Computed values

| Formula | Space group | Case | Functional | Remark | Result | measured |
|---|---|---|---|---|---|---|
| low-density a-InGaZnO4 (ρ = 5.53 g/cm³) | - | O atom (bonded to 4 In; 3.26 Å from the defect) at an O vacancy (charge 0; the missing O was bonded to 4 In; nearest metals In at 2.0 Å, In at 2.1 Å, In at 2.5 Å, In at 2.5 Å and Ga at 3.5 Å) | DFT-r2SCAN | not checked against measurements; a learned potential made the glass; with the core hole its sign may differ | initial-state O 1s binding-energy shift (relative to its element's mean in the defect-free film) -0.46 eV; initial-state O 1s binding-energy shift (relative to the same atom without the defect) -0.41 eV | - |
| β-Ga2O3 | C2/m | Bi on Ga's site, in its lowest form at each charge | DFT-r2SCAN | not checked against measurements | relaxation volume (charge +1, Fermi level at the valence band top) 13.8 Å³; relaxation volume (charge +1, Fermi level at the conduction band bottom) 21.0 Å³ | - |
| CCO on Ir(111) | - | - | rev-vdW-DF2 | - | net Bader charge on the adsorbate -0.31 e; work function change on adsorption (one adsorbate per 1.03 nm²) -0.15 eV; highest harmonic wavenumber of the adsorbate 2099 cm-1 | - |
| a bilayer of MoSSe (Se-Mo-S from the bottom) on MoSe2 midway between AbA BcB and AbA CaC stacking | - | sites lettered from the bottom, anions in capitals, strained to a common lattice | DFT (LDA) | not checked against measurements | energy relative to AbA BcB stacking 18.19 meV per unit cell; interlayer spacing between the facing atomic planes 3.218 Å; electrostatic potential step (vacuum above minus below) -712.5 mV | - |
| gallium(III) arsenide | - | ruthenium on the gallium site (Ru_{Ga}), defect charge of +1 | DFT-HSE06 | from a small supercell, whose images affect the defect strongly | on-site force constant of Ru (in any direction) 17.0 eV/Å² | - |
| gallium(III) nitride | - | cobalt interstitial (Co_{i}), charge +2, spin 3/2, about C3v symmetry, nucleus: Ga with 4 N at 1.90 to 2.02 Å and 1 Co at 2.58 Å, 2.58 Å from the atom with the most spin, mean of 3 alike | DD-PBE0 on HSE06 geometries | - | net spin on the atom (in its Voronoi cell) -0.002 electrons | - |
| aqueous conversion of [In(NH3)2(OH)(H2O)3]²⁺ (octahedral, singlet) to [In(NH3)2(OH)(H2O)4]²⁺ (pentagonal bipyramidal, singlet) | - | balanced with H2O(l) | ωB97M-V/SMD//B3LYP-D4 with 12 explicit outer waters and a learned potential's vibrations | not checked against measurements; unsure by about 10 kJ/mol | standard Gibbs energy change at 25 °C 27.0 kJ/mol | - |
| TiNiGe | Pnma | axes b < a < c | DFT-r2SCAN | - | lattice constant a 6.230 Å; lattice constant b 3.723 Å; lattice constant c 7.093 Å | a = 6.244, b = 3.747, c = 7.147 Å (powder, experimental cell quoted from ICSD 53862, on the paper's own axes) |
| hydroxylated monoclinic ZrO2(-111), with 2.3 terminal OH, 2.3 bridging OH and 2.3 H2O per nm² | - | reaction O-H* + Hf(NEtMe)4 → O-Hf(NEtMe)3* + HNEtMe (first ligand exchange), A = 1.33 nm² per surface cell | RPBE//r2SCAN+rVV10 | r2SCAN+rVV10 missed its lab check on barriers; a higher saddle may lie on the way; the saddle covers only a later part of the step | activation barrier (from the start of the path) 0.11 eV; transition-state energy (relative to the separated reactants) 1.03 eV; reverse barrier (from the adsorbed products) 0.21 eV; overall barrier (largest rise from any state to a later one, desorption included) 1.10 eV | - |
| α-cristobalite SiO2(101) with 4.9 single Si-OH groups per nm² | - | reaction In-O-H* + HfCl4 → In-O-HfCl3* + HCl (next cycle's ligand exchange; following O-H* + InMe3 → O-InMe2* + CH4 and then O-InMe2* + H2O → O-InMe(OH)* + CH4 and then O-InMe(OH)* + H2O → O-In(OH)2* + CH4; the grafted In is bonded to one O and one OH of the surface), A = 1.63 nm² per surface cell | rev-vdW-DF2//r2SCAN+rVV10 | r2SCAN+rVV10 missed its lab check on barriers | activation barrier (from the adsorbed state) 1.15 eV; transition-state energy (relative to the separated reactants) -0.61 eV; reverse barrier (from the adsorbed products) 0.01 eV; overall barrier (largest rise from any state to a later one, desorption included) 1.39 eV | - |
| bare (0001) face of cobalt | - | HfCl4 adsorbed on a full inhibitor layer of acetylacetone (enol) (bound by Hacac → C5H7O2* + ½ H2; 2.7 per nm²), less one molecule per cell,, A = 1.47 nm² per cell | r2SCAN+rVV10 | not checked against measurements | molecular adsorption energy (negative if bound) -2.44 eV | - |
| the product complex of the gas-phase abstraction RuOF4 + SiCl3 → RuOF3 + SiCl3F | - | doublet | PW6B95-D3(BJ)//ωB97X-D3(BJ) | not checked against measurements | enthalpy at 298 K relative to the separated reactants -388.2 kJ/mol | - |
| wurtzite AlN | P63mc | Ir on Al's site, charge +2, no free-carrier scattering, 1e20 defects/cm³, averaged over directions | PBEsol (partly with r2SCAN force constants) + T-matrix and Boltzmann transport | the same calculation in r2SCAN missed its lab check on dopants that give free carriers; the defect's scattering is probably a little low; from a small supercell, whose images affect the defect strongly | reduction of the lattice thermal conductivity at 300 K 71 %; added thermal resistivity at 300 K 8.0 m K/kW | - |
| gas-phase reaction PCl2Br → PCl2 + Br | - | - | PBE0-D3(BJ) | - | P-Br distance to the leaving ligand in the reactant 2.221 Å; total Wiberg-Mayer bond order to the leaving ligand 0.96; relaxed force constant of the bond that breaks 199 N/m; Bader charge on the leaving ligand in the reactant -0.34 e; electronic dissociation energy to unrelaxed fragments 271 kJ/mol | - |
| Al3Ru2 | No. 139 | neutral aluminum vacancy (V_{Al}), minimum over inequivalent Al sites, μ_Al from pure Al | r2SCAN+rVV10 on rescaled r2SCAN geometries | not checked against measurements | formation energy 3.36 eV | - |
| gas-phase dissociative electron attachment e⁻ + HfCp2(NH2) → HfCp(NH2) + Cp⁻ | - | - | PBE0-D3(BJ)//ωB97X-D3(BJ) | not checked against measurements | thermochemical threshold energy at 0 K 2.93 eV | - |
| amorphous 1:2:1 indium-gallium-zinc oxide | - | Ga atom (bonded to 4 O at 1.83 to 1.88 Å) (the higher in coupling of 2 such), defect-free quenched configuration #2 | LAK on r2SCAN geometries | such values missed their lab check; a learned potential made the glass | quadrupole coupling C_Q of ⁷¹Ga 11.5 MHz | - |
| a single Cu adatom on W(110) with Sn in a quarter of its top layer | - | - | transition-state theory on PBEsol with r2SCAN+rVV10's prefactor | not checked against measurements; the added element's arrangement is assumed | rate per path of hopping in the easiest direction (25 °C) 0.056 s⁻¹; rate per path of hopping in the easiest direction (100 °C) 34 s⁻¹; rate per path of hopping in the easiest direction (250 °C) 50000 s⁻¹; rate per path of hopping in the easiest direction (400 °C) 2.8e+06 s⁻¹ | - |
| Fe (bcc) Sigma 11 CSL grain boundary (symmetric tilt, plane (113), rotation axis [1-10]) | - | - | DFT-r2SCAN | r2SCAN probably overstates its magnetism | shortest Fe-Fe distance 2.27 Å | - |
| Hf0.5Zr0.5O2:(Mg,W) in the polar Pca2₁ phase, on 3.12% and 3.12% of cation sites respectively | - | zero external stress, random alloy modelled by one Hf15Zr15MgWO64 SQS | r2SCAN+rVV10 | - | mean Bader charge of Mg 1.78 e; mean Bader charge of Hf 2.73 e; mean Bader charge of Zr 2.69 e; mean Bader charge of W 3.14 e; mean Bader charge of O -1.35 e | - |
| MeOH adsorbed on bare cubic TaN(100), distorted | - | molecular adsorption, coverage 0.65 nm⁻² | r2SCAN+rVV10 | the thin slab distorts; the surface is metastable, as it has a lower form | net Bader charge on the adsorbate 0.00 e; work function change on adsorption -0.41 eV | - |
| (0001) surface of β-Si3N4 bearing 6.0 NH2 and 6.0 NH per square nanometer | - | band of the N-H stretch of weakly hydrogen-bonded NH bonded to two Si (2 modes per cell) at the reacting site before the step N-H* + Si(nPr)Cl3 → N-Si(nPr)Cl2* + HCl, in-plane cell area of 1.5 nm² | DFT-PBEsol | not checked against measurements | infrared intensity (per cell, field normal to the surface) 37 km/mol | - |
| dissociation of adsorbed Mo(NH3)(OH) into adsorbed Mo(NH2)(OH) and H on Mo/N-terminated β-Mo2N(001) | - | - | harmonic transition-state theory on RPBE//rev-vdW-DF2 | - | log10 of the forward rate constant in s⁻¹ (200 °C) 5.8; log10 of the forward rate constant in s⁻¹ (300 °C) 7.0; log10 of the forward rate constant in s⁻¹ (400 °C) 7.8 | - |
| zincblende aluminium phosphide | - | oxygen interstitial (O_{i}), defect charge -2, carrier-phonon scattering not included | PBEsol (partly with r2SCAN force constants) + T-matrix and Boltzmann transport | the same calculation in r2SCAN missed its lab check on dopants that give free carriers; the defect's scattering is probably a little low | threshold defect concentration (lowering the lattice thermal conductivity at 300 K by 10%) 8.7e+18 cm⁻³; threshold defect concentration (lowering the lattice thermal conductivity at 300 K by 50%) 1.1e+20 cm⁻³ | - |